According to r²SCAN+rVV10, LaAg2AlS4 [I222] has a density ρ of 4.98 g cm⁻³, a decomposition energy ΔE_d (compound minus competing phases) of 55 meV atom⁻¹ and an E_coh of 4.55 eV per atom.
At the r2SCAN level, alpha-PbO2-type GeO2 [Pbcn] shows a ΔE_f of -1.77 eV per atom. In experiments on GeO2 (phase not stated), the formation enthalpy is -580 kJ/mol (298 K).
According to r²SCAN+rVV10, Cs2SnTeS4 [I4/mcm, no. 140] has a calculated band gap of 1.68 eV.
According to r2SCAN, AgCr2F7 [C2/c, no. 15] has a maximum local magnetic moment of 2.35 μB, a magnetisation μ_0M of 0.00 T and a lowest energy among non-FM spin configurations, referenced to FM of -8 meV per magnetic atom.
According to HSE06, hafnium oxide (HfO2) [P42/nmc, no. 137] has a calculated band gap of 6.37 eV. When HfO2 (phase not stated) is measured, the band gap is 5.65 eV (indirect).
At the r2SCAN level, La4FeIr5 [C2/m, no. 12] shows a maximum local magnetic moment of 3.02 μB, a magnetisation μ_0M of 0.00 T, an abs((N_↑ − N_↓)/(N_↑ + N_↓)) at E_F of 0.00 % and a lowest energy among non-FM spin configurations, referenced to FM of -13 meV per magnetic atom.
At the HSE06 level, Al5Si18C20PN4 [Pm, no. 6] shows a calculated band gap of 2.52 eV.
At the r2SCAN level, Ni4VW3O16 [P1] shows a ΔE_f of -1.94 eV per atom.
According to r²SCAN+rVV10, Na9Al3Sb2As4 [Ibam, no. 72] has a ΔE_f of -0.59 eV per atom.
At the an estimate of Ce³⁺'s light (r²SCAN+U ΔSCF and a learned potential's force constants, scaled to measurement) level, LiSrAlN2 [P21/c, no. 14] shows an estimated Ce³⁺ 5d→4f emission energy of 1.72 eV.
According to r2SCAN, TiBeP [P63/mmc, no. 194] has a density ρ of 4.07 g cm⁻³, a decomposition energy ΔE_d (compound minus competing phases) of 169 meV atom⁻¹, an E_coh of 4.67 eV per atom and a DOS at E_F of 0.47 per eV per atom.
According to r2SCAN, barium ferrate (BaFeO4) [Pnma, no. 62] has a density ρ of 4.69 g cm⁻³, a decomposition energy ΔE_d (compound minus competing phases) of -12 meV atom⁻¹ and an E_coh of 4.91 eV per atom.
At the r²SCAN+rVV10 level, CaTh2N3F [R-3m, no. 166] shows a bulk modulus of 136 GPa.
At the r²SCAN+U level, GaTi3O8 [P-1] shows a ΔE_f of -2.81 eV per atom.
According to r2SCAN, the (10-1) facet of γ-calcium metaphosphate has an E_surf of 0.85 J/m².
At the r²SCAN+rVV10 level, the (210) surface of Ti2MoHg [Fm-3m] shows an E_vac − E_F of 4.10 eV.
According to r²SCAN+rVV10, Ba3In2Sn2Br2 [P63/mmc, no. 194] has a magnetization M of 0.00 μ_B/atom.
At the r2SCAN level, La2CdAs2P2 [P21] shows a calculated smallest valence-to-conduction band separation at the same k-point of 0.58 eV.
According to the study of a defect (r²SCAN+rVV10, against HSE06's band edges), H_i in Bi2Se2S [Pnma, no. 62] has a ΔH_f of the defect at E_F = E_VBM + E_g/2 in its most favorable growth limit of 0.62 eV.
According to vdW-DF-cx, BaPb3O4 [P-62c, no. 190] has an average volume per atom of 20.2 Å³/atom.
At the r2SCAN level, v_O^× in Ba3Ir2O7 [I4/mmm, no. 139] shows a total magnetic moment change ΔM upon vacancy formation of 1.73 μB.
According to r²SCAN+rVV10, GaAlAs2 [Pca21, no. 29] has a bulk modulus of 76 GPa.
At the r2SCAN level, Mg15ZnS16 [Im-3m, no. 229] shows an energy separation to the next conduction band at the CBM of 0.83 eV, a closest approach in energy of the top valence band to the next lower band around the VBM of 0.00 eV, an effective hole mass m_h* along the direction of smallest mass of 1.01 mₑ, a hole effective mass in the heaviest direction of 1.01 mₑ, a splitting between the spin-up and spin-down valence band maxima of 0.00 eV and an energy separation to the next band at the valence band maximum of 0.00 eV.
According to r²SCAN, from the Fermi surface, Sc2Ir3Al9 [C2/c, no. 15] has a ⟨ħω_p⟩ of 3.32 eV.